Simulation summary

- NaSe3 in Imm2: GGA-PBEsol mean atomic volume 24.8 Å³/atom
- Ba3Mg2Cu2P4 in P-3m1, no. 164: HSE06 mean atomic volume 24.2 Å³/atom
- BeCdZn2Te4 in R3m: GGA-PBEsol mean atomic volume 27.9 Å³/atom
- Pb2CdI6 in P-31m, no. 162: HSE06+D3 mean atomic volume 42.1 Å³/atom
- SrLaAu2P2 in P-3m1, no. 164, -1.2% uniaxial strain along [11-20]: r2SCAN+rVV10+SOC mean atomic volume 22.3 Å³/atom
- CdGaSbSe in R3m, -1% biaxial strain in the (0001) plane: GGA-PBEsol mean atomic volume 27.9 Å³/atom
- HfRhCuZn in I-4m2, no. 119: LDA mean atomic volume 14.2 Å³/atom
- CsBe4P3 in P4/mmm, no. 123: PET-OMat-S (machine-learned potential) mean atomic volume 17.2 Å³/atom
- Tl2HgSiSe4 in I-42m, no. 121, -1.5% biaxial strain in the (100) plane: PET-OMat-S (machine-learned potential) mean atomic volume 28.3 Å³/atom
- CdMg4S4Se in I-4m2, -1.5% biaxial strain in the (110) plane: PBEsol+D3 mean atomic volume 23.3 Å³/atom
- AgCuGa in P-6m2, no. 187: r²SCAN mean atomic volume 14.8 Å³/atom
- V2MoPd in P4/mmm, no. 123: GGA-PBEsol mean atomic volume 14.0 Å³/atom
- V3CuAg in Cmcm, no. 63: HSE06 mean atomic volume 13.8 Å³/atom
- rhombohedral molybdenum disulfide, +2% uniaxial strain along [1-100]: HSE06+D3 mean atomic volume 17.8 Å³/atom [lab value: unstrained MoS2 (R3m): volume = 17.68 Å³/atom (diffraction)]
- NbAu4 in I4/m: GGA-PBEsol mean atomic volume 17.0 Å³/atom
- PdNi2Ge4 in R-3m: r²SCAN mean atomic volume 15.2 Å³/atom
- PbCdSnS3 in P3m1, no. 156: MS2 mean atomic volume 23.5 Å³/atom
- KGaSiS4 in I-4, no. 82: r2SCAN+D3(BJ) mean atomic volume 24.2 Å³/atom
- HfWS2Se2 in C2/m, no. 12: r2SCAN+rVV10 mean atomic volume 21.3 Å³/atom
- Zn2In3AlO8 in R-3m, no. 166: GGA-PBEsol mean atomic volume 11.9 Å³/atom
- Al4Te3SeAt4 in P1, no. 1, at 2 GPa: r2SCAN+D3(BJ) mean atomic volume 32.9 Å³/atom
- strontium gallate (SrGa2O4) in Fd-3m, no. 227: r²SCAN mean atomic volume 12.6 Å³/atom [lab value: SrGa2O4 (P21/c): volume = 14.42 Å³/atom (diffraction)]
- Al3GaSe8 in P1, no. 1: r2SCAN+D3(BJ) mean atomic volume 25.9 Å³/atom
- TaPtAl in F-43m, no. 216: GGA-PBEsol mean atomic volume 18.1 Å³/atom
- ScAgZnAl in F-43m, no. 216, +1% biaxial strain in the (001) plane: LDA mean atomic volume 16.1 Å³/atom
- Ni3PdZn4As4 in P-43m, no. 215: GGA-PBEsol mean atomic volume 15.2 Å³/atom
- NbWRhAl in P4mm, no. 99: PET-MAD-S 1.6 (machine-learned potential) mean atomic volume 15.6 Å³/atom
- Cr6AlGe in Pm-3: r2SCAN+rVV10 mean atomic volume 11.7 Å³/atom
- Ga2Al4N3As3 in Cm, -0.8% uniaxial strain along [100]: HSE06 mean atomic volume 16.0 Å³/atom
- TiTeSe2S2 in P-1, no. 2: HSE06+D3(BJ) mean atomic volume 22.0 Å³/atom
- SrZn2As2 in P-3m1, no. 164: PET-OMAD-S (machine-learned potential) mean atomic volume 21.8 Å³/atom
- Zn4InGaO7 in P63/mmc, no. 194: PET-OMat-S (machine-learned potential) mean atomic volume 12.3 Å³/atom